DFT results

Cs2MnI2Br4 in I4/mmm; r2SCAN+U+rVV10; magnetization 0.11 T
Ca3Cd4ZnO8 in C2/m; r²SCAN; bandgap (r2SCAN, SOC not included) 1.55 eV
Ca2ZnSn2 in C2/m; r²SCAN; G 29.7 GPa; E-modulus 73.5 GPa; Poisson's ratio 0.24; density 4.81 g/cm^3; modulus of hydrostatic compression 46.5 GPa; universal anisotropy index (5G_V/GR + KV/KR − 6) 0.11
Co2Ni2Ir in C2/m; r²SCAN; ωp 5.05 eV; rms band velocity at the Fermi level 3.76 ×10⁵ m/s; electrical resistivity times electron MFP 8.88 ×10⁻¹⁶ Ω m²; ωp,min 4.87 eV; ħω_p (max) 5.14 eV; ρ × λ (best axis) 7.83 ×10⁻¹⁶ Ω m²
C10H14N4O2 in Cc; r2SCAN+rVV10 shifted to the HSE06 gap; principal index of refraction at λ = 589 nm with vibration direction 36° from c 1.72; refractive index nb at 589 nm 1.74; n (λ = 589 nm, E at 50° to a) 1.78
Ca4Bi2O in P21/m; r2SCAN+rVV10; me* (DOS) 0.13 mₑ; electron effective density of states (Nc) at 300 K 1.2e+18 cm^-3; E_CB2 − E_CB1 0.17 eV; hole effective mass 0.39 mₑ; density of states effective mass of holes 0.59 mₑ; effective DOS Nv (T = 300 K) 1.1e+19 cm^-3
Zn6InGa6 in Immm; r²SCAN; DOS(EF) 0.32 per eV per atom
C6H12N2O7Te in P-1; r2SCAN+rVV10; V/N 8.9 Å3/atom [experimental value: volume = 9.31 Å³/atom (120 K, diffraction)]
Sr2Pd3In6 in P-62m; r²SCAN; σ_abs/V for a small spherical nanoparticle in water at λ = 400–700 nm 26 μm²/μm³; σ_abs/V for a small spherical nanoparticle in water at λ = 700–1350 nm 3.8 μm²/μm³
Sr2DyCu2GaO7 in Ima2; r²SCAN (remark: 4f levels left out; 4f moments left out); hydrostatic pressure coefficient of the energy gap 0.6 meV/GPa; calculated derivative of the band gap with respect to ln V -0.08 eV; calculated change in the smallest direct energy gap per unit volumetric strain -0.41 eV; volume scaling exponent of the magnetic moment 0.22; modulus of hydrostatic compression 124 GPa
TlMnTiS3 in Cmcm; r²SCAN; PDOS(EF) of thallium 6s orbitals per eV per atom of Tl 0.014; PDOS(EF) of thallium 6p orbitals per eV per atom of Tl 0.070; PDOS(EF) of manganese 3d orbitals per eV per atom of Mn 0.19; PDOS(EF) of titanium 3d orbitals per eV per atom of Ti 1.19; PDOS(EF) of sulfur 3p orbitals per eV per atom of S 0.053
C10H18N2O8Zn in P2_1/c; r2SCAN+rVV10; formation energy -0.54 eV per atom
CsLi2BaCl5 in P4/mmm; r2SCAN+rVV10; number of electrons in occupied 5p states per Cs atom 6.0; band center ε_5p − E_VBM of occupied Cs states -5.71 eV; number of electrons in occupied 5p states per Ba atom 6.0; band center ε_5p − E_VBM of occupied Ba states -10.30 eV; number of electrons in occupied 3p states per Cl atom 5.8; band center ε_3p − E_VBM of occupied Cl states -1.01 eV
Cs2SrZn2Se4 in C2/m; r2SCAN+rVV10; E(VB) − E(VB−1) 0.11 eV
ZrCrCo4 in F-43m; r2SCAN + SOC; orbital moment μL of Zr for spins parallel to the a axis -0.010 μ_B; orbital moment μL of Cr for spins parallel to the a axis -0.021 μ_B; orbital moment μL of Co for spins parallel to the a axis 0.085 μ_B
YAuIn3 in I4mm; r²SCAN; ωp 4.00 eV; rms band velocity at the Fermi level 8.10 ×10⁵ m/s; electrical resistivity times electron MFP 27.1 ×10⁻¹⁶ Ω m²; ωp,min 2.46 eV; ħω_p (max) 4.58 eV; ρ × λ (best axis) 20.9 ×10⁻¹⁶ Ω m²
Cd(SeH)Br in C2/m; r2SCAN+rVV10; average electron effective mass 0.30 mₑ
Cs2RbHg2F7 in I4/mmm; HSE06; calculated minimum vertical gap between the valence and conduction bands 4.72 eV; calculated SOC-corrected band gap 2.95 eV; calculated Eg^dir (with SOC) 4.59 eV
La2NiTiO6 in R-3; r2SCAN+U shifted to the HSE06 gap; refractive index in the long-wavelength limit 2.20; electronic part of the relative permittivity (εel) 4.83; refractive index at a wavelength of 589 nm 2.26; Δn (long-wavelength limit) 0.059; refractive-index anisotropy at 589 nm 0.062; Abbe no. 29
Cr4GaGeN2 in P-6m2; r²SCAN; largest spin magnetic moment in an atom-centered sphere 2.37 μ_B; ΔE (lowest non-altermagnetic order minus lowest altermagnetic order) -87 meV per magnetic atom
C20H12FeN8Pt in P-1; r2SCAN+rVV10; number of electrons in occupied 2p states per N atom 3.4; band center ε_2p − E_VBM of occupied N states -4.89 eV; number of electrons in occupied 1s states per H atom 0.7; band center ε_1s − E_VBM of occupied H states -6.87 eV
Li3Nd3W2O12 in Ia-3d; HSE06 (remark: 4f levels left out); calculated minimum vertical gap between the valence and conduction bands 4.81 eV; calculated SOC-corrected band gap 4.74 eV; calculated Eg^dir (with SOC) 4.75 eV
Sr2AgGa2 in C2/m; r²SCAN; DOS(EF) 0.45 per eV per atom
LiMgIrCl6 in P-31c; r²SCAN; formation energy -1.48 eV per atom